Calculated properties

Within DFT-r2SCAN, monoclinic Au6In2Sb (space group C2/m) (remark: doubtful: it relaxed to a cell whose proportions differ from the given one's by over 8%) is found to have an average DOS within approximately ±0.2 eV of the Fermi level of 0.297 states/eV per atom.

Within MS0, tetragonal Pb4S2SeTe (space group I-42m) (remark: doubtful) is found to have a directionally averaged hole effective mass (harmonic mean) of 0.569 m0.

Within MACE-MPA-0 (machine-learned potential), triclinic CrWO4 (space group P-1) is found to have an atomic volume of 11 A^3/atom.

Within r2SCAN+rVV10, VMo2TaS8 (space group P3m1) is found to have an average DOS within approximately ±0.4 eV of the Fermi level of 0.198 states/eV per atom, a spin polarization ratio near the Fermi energy of -29.34 % and a largest single-site spin moment (m_max) of 1.036 Bohr magnetons.

Within DFT-r2SCAN, orthorhombic LaRu2Si (space group Cmcm) (8 GPa) is found to have an a of 4.267 angstrom, a lattice constant b of 15.98 angstrom, a c-axis lattice parameter of 4.242 angstrom, a density ρ of 8.478 g cm⁻³, a nearest-neighbor distance averaged over all atoms of 2.529 angstrom and a min. Si–1NN distance of 2.375 angstrom.

Sn2GeC (space group P-6m2) was studied in DFT-HSE06, where its calculated E_gap equals 0.0 eV.

tetragonal Ge4SSe2Te (space group I-42m) was studied in DFT-r2SCAN, where its calculated E_gap equals 0.0 eV.

Within DFT (LDA), triclinic C8H7ClO2Ru (space group P-1) (remark: doubtful) is found to have an electron band mass of 2.86 m0.

V7Sn (space group I4/mmm) was studied in DFT-PBEsol, where its atomic volume equals 14 A^3/atom.

Within rev-vdW-DF2, orthorhombic BrI (space group Cmcm) (-1% (001) biaxial strain) (remark: doubtful: it relaxed to a cell whose proportions differ from the given one's by over 8%) is found to have a directionally averaged hole effective mass (harmonic mean) of 2.486 m0, an E_strained − E_unstrained of 0.518 meV atom⁻¹ and a mean in-plane normal stress in the tension-positive convention of -0.145 GPa.

Within DFT-PBEsol, tetragonal RbCuC2 (space group P4/mmm) is found to have a calculated E_gap of 1.7 eV.

Within DFT-PBEsol, tetragonal CsRbBrI (space group P4/mmm) (uniaxial [100] strain of -2%) is found to have an atomic volume of 48 A^3/atom.

tetragonal TaCu (space group P4/mmm) was studied in RPA@r2SCAN (remark: doubtful: it includes the strain energy of another functional's geometry), where its ΔE relative to the CsCl-type structure equals -44.02 meV atom⁻¹.

Within GW (G0W0@r2SCAN), monoclinic Y4Hf3Zr3O18 (space group Cm) (2.5 GPa) is found to have a calculated lowest direct band-gap energy E_dir of 4.476 eV.

Within HSE06+D3, monoclinic C6HF2N3O6 (space group C2) (1.5 GPa) is found to have a calculated E_gap of 4.0 eV.

tetragonal MoRu5Si4 (space group P4/mmm) was studied in DFT-r2SCAN (remark: doubtful), where its average DOS within approximately ±0.2 eV of the Fermi level equals 0.229 states/eV per atom.

rhombohedral K3Ag3SbAs (space group R3m) (6 GPa) was studied in rVV10, where its atomic volume equals 25 A^3/atom.

Within rVV10, orthorhombic TiOBr (space group Pmmn) is found to have a compression modulus of 40 GPa. As measured, it has a bulk modulus of 33.7 GPa (orthorhombic layered oxyhalide, ambient-pressure phase, 300 K, synchrotron x-ray powder diffraction).

half-Heusler ScAuSn was studied in DFT-PBEsol, where its ΔE_f equals -0.8 eV per atom.

Within DFT-PBEsol, trigonal Zr2N2Te (space group P-3m1) is found to have an atomic volume of 16 A^3/atom.

NiAs-type AlAs (space group P63/mmc) (+1% uniaxial strain along [0001]) was studied in MACE-MPA-0 (machine-learned potential), where its atomic volume equals 19 A^3/atom. Experiment gives unstrained AlAs (F-43m) a volume of 22.67 Å³/atom (diffraction).

rhombohedral TiIrO3 (space group R3c) was studied in EV93, where its total magnetic moment per atom equals 0.2 μB per atom.

rhombohedral CoAg (space group R-3m) (2 GPa) was studied in DFT-PBEsol, where its total magnetic moment per atom equals 0.8 μB per atom.

orthorhombic MgHg2Zn3Te6 (space group Pmm2) (2 GPa) was studied in r2SCAN+D4, where its calculated lowest direct band-gap energy E_dir equals 1.103 eV.

Within DFT-HSE06, monoclinic ZrVMo2N4 (space group P2/m) (P2/m atomic arrangement with 67% mixed pairs) (remark: doubtful: it includes the strain energy of another functional's geometry) is found to have an energy relative to the P2/m ordering with 44% unlike pairs of -4.195 meV atom⁻¹.

D022 VAl3 (under biaxial strain of +2% in the (110) plane, other dimensions fixed) was studied in HSEsol, where its average DOS within approximately ±0.2 eV of the Fermi level equals 0.126 states/eV per atom.

Within SevenNet-l3i5 (machine-learned potential), trigonal Ga3As2Se (space group P-3m1) is found to have a compression modulus of 61 GPa.

Within MACE-MPA-0 (machine-learned potential), α-Ga2O3 (space group R-3c) is found to have an atomic volume of 10 A^3/atom. In experiments on Ga2O3 (C2/m), the volume is 10.44 Å³/atom (273 K, diffraction).

Within DFT-PBEsol, tetragonal Sc5Fe4Cu (space group P4/mmm) is found to have a density ρ of 5.666 g cm⁻³, a nearest-neighbor distance averaged over all atoms of 2.660 angstrom, an a of 3.100 angstrom, a c-axis lattice parameter of 15.60 angstrom and an average distance from the Sc site to its first coordination shell of 2.796 angstrom.

Within LMBJ, CaSnO3 (space group R-3) (+2.25% shear strain between [0001] and [1-100]) (remark: doubtful) is found to have a directionally averaged hole effective mass (harmonic mean) of 2.598 m0.

rhombohedral Hg4SSe2Te (space group R3m) (-1.5% (10-10) biaxial strain) was studied in SevenNet-0 (machine-learned potential), where its E_strained − E_unstrained equals 1.956 meV atom⁻¹ and its mean in-plane normal stress in the tension-positive convention equals -0.669 GPa.

trigonal Ba3SrRh2O9 (space group P-3m1) (1.5 GPa) was studied in DFT-HSE06, where its total magnetic moment per atom equals 0.3 μB per atom.